Computed values

- InGa2PBi2 (space group I-4m2), (001) biaxial strain, ε = +1.5%: LDA calculated bandgap energy 0.00 eV
- ZnCaCl4 (space group P2/m): PBE+D3(BJ) calculated direct gap E_g,dir 3.801 eV
- Cu2InGaO4 (space group P-3m1): PBE a-axis lattice constant 3.186 Å, unit cell dimension c 11.64 Å, density 6.092 g/cc, ⟨d_NN⟩ 1.922 Å, minimum first-shell coordination distance d_min of O 1.855 Å, distance from O to its farthest first-shell neighbor 2.075 Å
- VWHfC3 (space group P-3m1), P-3m1 ordered phase, 33% dissimilar pairs: r2SCAN+SOC density of states within about 0.4 eV of the Fermi energy 0.445 states/eV per atom
- AlGa2ScO6 (space group Cm): PBEsol V/N 10.2 Å³ per atom
- NbH5 (space group I4/m): r2SCAN+D3(BJ) density of states within about 0.2 eV of the Fermi energy 0.289 states/eV per atom
- SnGe5 (space group P3m1): LDA density of states within about 0.2 eV of the Fermi energy 0.079 states/eV per atom
- Al2Ga3N3Sb2 (space group R3m): rev-vdW-DF2 density 5.280 g/cc, ⟨d_NN⟩ 2.087 Å, a-axis lattice constant 3.170 Å, unit cell dimension c 59.49 Å, first-shell ⟨d⟩ at the Sb site 2.715 Å
- Mg3Zn3Al4N8 (space group C2): PET-OMat-S (machine-learned potential) formation energy -0.74 eV per atom
- Li8HfO6 (space group R-3): PBE a-axis lattice constant 5.492 Å, unit cell dimension c 15.48 Å, density 4.065 g/cc, ⟨d_NN⟩ 1.942 Å, minimum first-shell coordination distance d_min of Li 1.895 Å, distance from Li to its farthest first-shell neighbor 2.139 Å
- CdAu (space group P6_3/mmc), cell parameters taken from AuSn: r2SCAN density of states within about 0.2 eV of the Fermi energy 0.260 states/eV per atom, avg. Fermi velocity v_F 11.44 10⁵ m/s
- NiCsI3 (space group P6_3/mmc): r2SCANh calculated direct gap E_g,dir 2.514 eV, maximum local spin moment 1.501 Bohr magnetons; vs experiment: optical gap 1.47 eV (powder, diffuse reflectance)